Simulation summary

[r2SCAN] tetragonal ordered Ta0.25Nb0.75Mn (P4/mmm): plasma frequency = 4.83 eV, √⟨v_F²⟩ = 6.79 ×10⁵ m/s, ρ·λ = 14.7 ×10⁻¹⁶ Ω m², ħω_p,min = 4.52 eV, highest plasma frequency ω_p in any direction = 4.98 eV, figure of merit ρλ along the optimal transport axis = 13.9 ×10⁻¹⁶ Ω m²
[r2SCAN] orthorhombic TaPdB (Cmcm): spectral reflectance R(λ) at 450 nm = 53 %, spectral reflectance R(λ) at 550 nm = 52 %, spectral reflectance R(λ) at 633 nm = 53 %, spectral reflectance R(λ) at 650 nm = 53 %
[r2SCAN] ZrTi3C2S2 (P3m1): wavelength of the reflectance dip = 440 nm, reflectance at the dip minimum = 34 %
[r2SCAN] orthorhombic TaNb6Ir (Cmmm): density of electronic states at ε_F = 0.79 per eV per atom
[r2SCAN] rhombohedral NiPt2Sn4 (R-3m): avg. Bader vol. (Ni) = 14.0 Å3, avg. Bader vol. (Pt) = 23.5 Å3, avg. Bader vol. (Sn) = 20.3 Å3
[r2SCAN+U+rVV10] monoclinic RbMnICl2 (P21/m): total magnetic moment per atom = 0.00 μB per atom
[r2SCAN+U] monoclinic NaAgPuCl5 (C2/c): total magnetic moment per atom = 0.62 μB per atom
[r2SCAN] orthorhombic La2Rh4Bi3 (Cmce): La 5d partial density of states at the Fermi level per eV per La atom = 0.49, La 4f partial density of states at the Fermi level per eV per La atom = 0.071, Rh 4d partial density of states at the Fermi level per eV per Rh atom = 0.68, Bi 6s partial density of states at the Fermi level per eV per Bi atom = 0.045, Bi 6p partial density of states at the Fermi level per eV per Bi atom = 0.39
[r2SCAN] orthorhombic HfReSi2 (Pbam): calculated bandgap = 0.00 eV
[r2SCAN] monoclinic Y2Ru2Ga2C (C2/m): 400–700 nm absorption cross section per volume of a sphere in water in the small-particle limit = 16 μm²/μm³, 700–1350 nm absorption cross section per volume of a sphere in water in the small-particle limit = 5.7 μm²/μm³
[r2SCAN] Zr3Ir6Si5 (Pmmn): avg. Bader vol. (Zr) = 13.4 Å3, avg. Bader vol. (Ir) = 21.0 Å3, avg. Bader vol. (Si) = 10.7 Å3
[r2SCAN+rVV10] ZnSnAs2 (R3m): volume per atom = 25.0 Å³/atom; vs experiment: ZnSnAs2 (I-42d): volume 25.04 Å³/atom (diffraction)